Simulation summary

Formula	Space group	System	measured	Functional	Remark	Result
Mg9GaSn2	P4/mmm	Zn substituting for Sn, 1 in 8	-	r²SCAN	-	DOS near E_F (about ±0.4 eV) 0.358 states/eV per atom
CdO3Sn	P21/m	In atom occupying a Sn lattice site, on 1 of 6 sublattice sites	-	r²SCAN	-	a 5.850 Å; b lattice parameter 3.269 Å; c-axis lattice parameter 8.330 Å; average distance from the dopant site to its 6 nearest neighbors 2.183 Å; change in average atomic volume 0.289 %
zinc-blende HgSe	-	Sn atom occupying a Se lattice site, x_Sn = 12.5%	-	LC-ωPBE	doubtful: the k-mesh, or the interpolation on it, may be too coarse	total spin moment per cell 0.500 Bohr magnetons; max. atomic spin moment m_s 0.163 Bohr magnetons
Br3Cs	Pnma	Te atom occupying a Br lattice site (4-fold site), on 1 of 24 sublattice sites	-	HSE	doubtful: the cells may differ in a second way, such as a distortion that only some of them made, so their differences needn't come from the stated change	average distance from the dopant site to its 2 nearest neighbors 2.641 Å
A15 IrV3	-	W atom occupying an Ir lattice site, on 1 of 8 sublattice sites	-	vdW-DF3-opt2	-	DOS near E_F (about ±0.4 eV) 0.821 states/eV per atom
CrIr3	P63/mmc	-	-	PBEsol+SOC	-	magnetic moment per atom 0.15 Bohr magnetons per atom
CuAu-ordered CuInS2	P-4m2	Co atom occupying an In lattice site, on 1 of 8 sublattice sites	-	r²SCAN	-	energy of substitution 0.84 eV
CoCu7	P21/m	(010) surface, 6.2 Å film	-	HSE	doubtful: the result may have an error that comes from the set-up or the analysis	max. atomic spin moment m_s 2.084 Bohr magnetons
BiKSeTe	R3m	-	-	GGA-PBEsol	doubtful	hole conductivity effective mass (directional harmonic mean) 1.568 m₀
(100)-oriented AgTi2 surface	I4/mmm	4.4 Å thick	-	r²SCAN	-	work function φ 3.72 eV
(11-20)-oriented Ag2SrZn surface	R3m	9.1 Å thick	-	r2SCAN+rVV10	-	work function φ 3.49 eV
rock-salt CaO	Fm-3m	Mn substituting for Ca, 1 in 16	-	r2SCAN+rVV10	-	total spin moment per cell 5 Bohr magnetons; max. atomic spin moment m_s 4.467 Bohr magnetons
RbMnSe2	I-4m2	-	-	r²SCAN	-	DOS near E_F (about ±0.2 eV) 0.429 states/eV per atom; mean Fermi velocity ⟨v_F⟩ 3.296 10⁵ m/s; spin polarization around the Fermi energy 100 %; max. atomic spin moment m_s 4.074 Bohr magnetons
Zr2Ni2Sn	P42/mnm	(100) surface, 10.5 Å film	-	GGA-PBEsol	-	specific surface energy 2.08 J m⁻²
Cd4ZnHgS4Se2	Cm	-	-	r²SCAN	-	formation energy from the elements -0.73 eV atom⁻¹
MnPt6Y	P4/mmm	neutral missing Mn atom, calculated in a cell of 32 atoms	-	GGA-PBEsol	-	average outward relaxation of the first-neighbor shell around the defect -0.024 Å; maximum displacement of a host atom from its unrelaxed position 0.038 Å
(100)-oriented CoPtZr4 surface	I422	6.5 Å thick	-	r²SCAN	-	work function φ 2.96 eV
(100)-oriented GeO2 surface	Pna21	5.2 Å thick	-	GGA-PBEsol	-	specific surface energy 0.60 J m⁻²
Cu2GeSe4Sr	Ama2	In atom occupying a Ge lattice site, x_In = 16.7%	-	HSE	doubtful: the run may have ended in a false, metastable or unconverged electronic or spin state	calculated max. energy gap near E_F 1.672 eV; calculated highest occupied to lowest unoccupied eigenvalue gap 0.000 eV
HfSSe3Sn	Pm	two-dimensional (2D) nanosheet, 1 monolayer	-	r2SCAN+rVV10	-	formation energy from the elements -0.94 eV atom⁻¹
OSrTeZn	P21	Cd atom occupying a Zn lattice site, on 1 of 8 sublattice sites	-	GGA-PBEsol	-	calculated max. energy gap near E_F 1.709 eV; calculated highest occupied to lowest unoccupied eigenvalue gap 1.709 eV
Ge3Si	R-3	-	-	GFN1-xTB (tight binding)	-	DOS near E_F (about ±0.4 eV) 0.222 states/eV per atom
CrKO2	C2/m	-	-	r2SCAN+SOC	-	max. atomic spin moment m_s 2.835 Bohr magnetons; largest magnitude of the atomic orbital moment μ_L 0.026 Bohr magnetons
BiO4Sc	Cmmm	Y atom occupying a Sc lattice site, on 1 of 4 sublattice sites	-	r2SCAN+rVV10	-	energy of substitution 0.09 eV
ScVFe2	P4/mmm	(110) surface, 4.1 Å film	-	GGA-PBEsol	doubtful	work function φ 3.90 eV
AgAlTe2	I-42d	-	band gap = 2.3 eV	r²SCAN	-	calculated max. energy gap near E_F 1.691 eV; calculated highest occupied to lowest unoccupied eigenvalue gap 1.691 eV
keatite (O2Si)	P43212	neutral missing O atom (site 3 of 3), 36-atom cell, O-rich growth conditions	-	r²SCAN	-	ΔE_f 5.70 eV
C3Ta2Ti	P-3m1	neutral missing C atom (site 3 of 4), 48-atom supercell, referenced to the pure elements	-	HSE	doubtful: it includes the strain energy of another functional's geometry	ΔE_f 0.94 eV
In3AlP2Sb2	Fmm2	-	-	GGA-PBEsol	-	calculated highest occupied to lowest unoccupied eigenvalue gap 0.070 eV
(100)-oriented LiNaO4Se surface	I-4	10.5 Å thick	-	r²SCAN	-	ionization energy 7.81 eV
Cs2Pb2I3Br3	Pmc21	-	-	PET-MAD-S 1.6 (machine-learned potential)	-	G_VRH 5.54 GPa; Hill-averaged Young's modulus 14.63 GPa; highest Gamma-point phonon wavenumber of the calculated cell 139.2 cm^-1; mixing energy relative to CsPbBr3 and CsPbI3 in the Pnma structure 10.43 meV atom⁻¹; Poisson's ratio from the Hill-averaged bulk and shear moduli 0.321; longitudinal sound speed in the polycrystalline material 2.035 km s⁻¹
(110)-oriented AlMnSi surface	I4mm	8.5 Å thick	-	rVV10	-	magnetic moment per atom 0.33 Bohr magnetons per atom